Simulation summary

crystal, symmetry, system, method, result, experiment
Ga2Te5, I4/m, +1.12% shear strain between [001] and [100], HSE06, calculated lowest direct bandgap 1.683 eV; strain energy -0.655 meV atom⁻¹; shear component of the stress tensor 0.164 GPa, "Ga2Te5 (I4/m): smallest direct gap 1.36 eV (film, optical absorption corrected for scattering)"
C₄HfSi₂Zr, P3m1, +4.5% (0001) biaxial strain, ωB97X, calculated lowest direct bandgap 6.503 eV; median ħω of optical transitions 10.47 eV, -
Cu₄SSe₃Te₄Y₄, Pm, -, HSE06, calculated lowest direct bandgap 2.017 eV; hole conductivity effective mass (directional harmonic mean) 0.352 m₀, -
CuO₃Sc, Pbcm, -, HSE06, calculated lowest direct bandgap 2.701 eV; median ħω of optical transitions 4.975 eV, -
Al₄GaInSe₆, Cm, +1.12% [010]/[001] shear strain, HSE06+D3, calculated lowest direct bandgap 2.520 eV; strain energy 0.079 meV atom⁻¹; shear component of the stress tensor 0.094 GPa, -
Mg2Cd4Se2S3Te, Cm, +1.8% shear strain between [100] and [010], HSE06, calculated lowest direct bandgap 1.818 eV; strain energy 0.545 meV atom⁻¹; shear component of the stress tensor 0.360 GPa, -
B₄CCl₆O, R3m, -, DD-r2SCANH, calculated lowest direct bandgap 7.630 eV, -
rhodochrosite (MnCO3), R-3c, +1% uniaxial strain along [0001], r²SCAN, calculated lowest direct bandgap 3.479 eV, -
C₆F₄I₂, P2₁/c, at a pressure of 2 GPa, HSE12, calculated lowest direct bandgap 4.408 eV, -
C2HgN2Se2, C2/m, at 0.5 GPa, TM, calculated lowest direct bandgap 2.165 eV, -
K2LiAgPbO4, Cm, on the lattice of K2NaLiPbO4, HSE06, calculated lowest direct bandgap 1.597 eV, -
CaMo₂O₈Pb, I4̄, -, LDA, calculated lowest direct bandgap 2.929 eV, -
GaN₆Sc₄Y, P3m1, -, TPSSh, calculated lowest direct bandgap 1.853 eV, -
SeZn, R3m, -, SOGGA11, calculated lowest direct bandgap 1.771 eV, SeZn (F-43m): band gap 2.7 eV (bulk)
CaF₄Mg, Cmcm, -, B1WC, calculated lowest direct bandgap 7.899 eV, -
AgAlMgSe₃, Cm, [010] axis strained uniaxially by -2%, HSE06, calculated lowest direct bandgap 1.917 eV; hole conductivity effective mass (directional harmonic mean) 0.856 m₀; strain energy 1.816 meV atom⁻¹; uniaxial tensile stress (negative in compression) -1.158 GPa, -
Al₅As₅GaSb, Pmm2, -, r²SCAN, calculated lowest direct bandgap 1.342 eV, -
β-quartz GeO₂, P6₂22, -, HSE12s, calculated lowest direct bandgap 5.824 eV, "GeO2 (rutile, P42/mnm): band gap 4.68 eV"
BiHg₂O₆Sb, R3̄, -, WC, calculated lowest direct bandgap 1.992 eV, -
S, Cmcm, -, rev-vdW-DF2, calculated lowest direct bandgap 1.021 eV, -
Pb₂SSn₄Te₅, P3m1, -, HSE06, calculated lowest direct bandgap 0.502 eV, -
In₂O₆Pb₃, I4/mmm, -, vdW-DF-cx, calculated lowest direct bandgap 1.337 eV, -
α-Mg₂O₇V₂, -, [010] axis strained uniaxially by -1%, r²SCAN, calculated lowest direct bandgap 3.571 eV, -
CuK₅Sb₂, R3̄m, -, HSE06, calculated lowest direct bandgap 1.508 eV; hole conductivity effective mass (directional harmonic mean) 1.003 m₀, -
BaHfAs2O8, P-3m1, -, LDA, calculated lowest direct bandgap 3.939 eV, -
LaN₂O₂SiY, P3m1, -, HSE06, calculated lowest direct bandgap 2.304 eV; hole conductivity effective mass (directional harmonic mean) 1.643 m₀, -
C₆H₈N₂O₂, P2₁/c, -, HSE06+D3(BJ), calculated lowest direct bandgap 3.380 eV, -
PNS2Cl6, Immm, -, GW (G₀W₀@HSE06), calculated lowest direct bandgap 4.679 eV, -
Bi₂O₆SnSr, R3, -2.4% (101̄0) biaxial strain, LDA, calculated lowest direct bandgap 3.050 eV, -
BiPbRb, P6₃mc, +3% (112̄0) biaxial strain, evGW0@r2SCAN, calculated lowest direct bandgap 0.535 eV, -
rocksalt MgS, -, -, WC, calculated lowest direct bandgap 3.670 eV, -
CaO₃Sb, R3̄, +1.5% [112̄0]/[0001] shear strain, PBEsol, calculated lowest direct bandgap 1.901 eV, -